Calculated properties

formula; symmetry; theory; result; measured
GdGeKS4; P21; GGA-PBE; net magnetic moment μ 0.00 μB/atom; -
Cl6Mo3S2; P3m1; GGA-PBEsol; net magnetic moment μ 0.00 μB/atom; -
MgAl2O4; R3m; HSE; V/N 9.4 A^3/atom; MgAl2O4 (Fd-3m): volume 9.42 Å³/atom (diffraction)
nickel rhodium fluoride (NiRhF7); P-1; r2SCAN+U; V/N 14.5 A^3/atom; -